DFT results

1. trigonal intermetallic Co5Cu (space group P-3m1), biaxial ε∥ = +1.6%, (0001) plane: DFT (PBE) a-axis lattice constant 2.533 Å, lattice constant c 12.21 Å, density 8.766 g/cm³, nearest-neighbor distance averaged over all atoms 2.473 Å, distance from copper to the closest atom in its first coordination shell 2.533 Å, distance from Cu to its farthest first-shell neighbor 2.573 Å
2. orthorhombic PbTiSrBaO6 (space group Pmm2), biaxial ε∥ = +0.8%, (001) plane: PET-OMat-S (machine-learned potential) strain energy 1.342 meV/atom, average of the two in-plane principal stresses (tension taken as positive) 1.765 GPa
3. tetragonal lead zirconium titanium oxide Pb2ZrTiO6 (space group P4mm), biaxial ε∥ = -1.2%, (001) plane: r2SCAN+rVV10 cell volume per atom 13.4 Å³ per atom
4. hexagonal Y2O3 (space group P-3m1): DFT (PBE) incompressibility 140 GPa [experimental value: Y2O3 (C-type cubic bixbyite, Ia-3): bulk modulus 147 GPa (powder, high-pressure XRD)]
5. monoclinic hafnium tantalum oxide HfTaO4 (space group P21/c): r2SCAN meta-GGA (remark: doubtful: it includes the strain energy of another functional's geometry) formation energy from the elements -3.29 eV atom⁻¹
6. ScAlN2 (space group P4/mmm), +1.5% shear strain between [100] and [001]: DFT (PBEsol) (remark: without LO-TO splitting) highest optical phonon frequency at Γ 630 cm⁻¹
7. monoclinic SnGeTe2 (space group Pm): DFT (PBEsol) formation energy from the elements -0.17 eV atom⁻¹
8. zinc-blende SiGe (space group F-43m), under +1.12% shear between [110] and [001]: r2SCAN meta-GGA strain energy 0.627 meV/atom, tangential stress 0.850 GPa
9. rhombohedral indium aluminum oxide InAl3O6 (space group R3), +1.5% (10-10) biaxial strain, out-of-plane dimension fixed: DFT (PBE) CBM effective mass 0.33 mₑ
10. YBa2NbO6 (space group P4/mmm): DFT-LDA (remark: doubtful: it includes the strain energy of another functional's geometry) formation energy from the elements -3.35 eV atom⁻¹
11. half-Heusler ZrNiSn (space group F-43m): MS2 cell volume per atom 18.7 Å³ per atom [experimental value: volume 18.91 Å³/atom (diffraction)]
12. SnGe2S3 (space group I4/mmm): DFT (PBE) formation energy from the elements -0.25 eV atom⁻¹
13. r-BN (space group R3m): DFT-LDA incompressibility 143 GPa [experimental value: bulk modulus 33.4 GPa (rhombohedral, energy-dispersive XRD)]
14. tetragonal barium sulfide BaS2 (space group I4/mmm): DFT (PBEsol) lowest Γ-point phonon frequency excluding acoustic modes (imaginary reported as negative) 45.14 cm⁻¹
15. wurtzite MgO (space group P63mc), under uniaxial strain of -1.6% in the [1-100] direction: PBE0@PBE computed Eg 5.87 eV [experimental value: unstrained MgO (cubic, Fm-3m): band gap 7.5 eV]
16. tetragonal Cd4YAsO4 (space group P4/mmm): DFT (PBE) a-axis lattice constant 4.690 Å, lattice constant c 7.909 Å, density 6.467 g/cm³, nearest-neighbor distance averaged over all atoms 2.341 Å
17. Al2GeSiO7 (space group Cm): r2SCAN meta-GGA formation energy from the elements -2.77 eV atom⁻¹
18. cubic thallium mercury bismuth fluoride Tl2HgBiF6 (space group Fm-3m): PET-MAD-S 1.6 (machine-learned potential) formation energy from the elements -1.91 eV atom⁻¹
19. Sr2HfRuO6 (space group C2/m), -1% biaxial strain in the (100) plane: DFT (PBE) computed Eg 0.00 eV
20. orthorhombic SnZnN2 (space group Pna21): HSE06@PBE computed minimum direct energy gap 1.326 eV
21. orthorhombic scandium lead niobium oxide ScPb2NbO6 (space group Pmm2), -3% (010) biaxial strain, out-of-plane dimension fixed: DFT (PBEsol) (remark: doubtful) CBM effective mass 0.76 mₑ
22. rhombohedral scandium bismuth aluminum oxide ScBi2AlO6 (space group R3): DFT (PBE) CBM effective mass 1.00 mₑ
23. tetragonal barium titanium tin oxide Ba2TiSnO6 (space group P4/mmm): r2SCAN meta-GGA computed minimum direct energy gap 2.387 eV
24. hexagonal molybdenum rhenium telluride MoReTe4 (space group P-6m2), under an applied pressure of 0.5 GPa: DFT-LDA magnetization M 0.03 μ_B/atom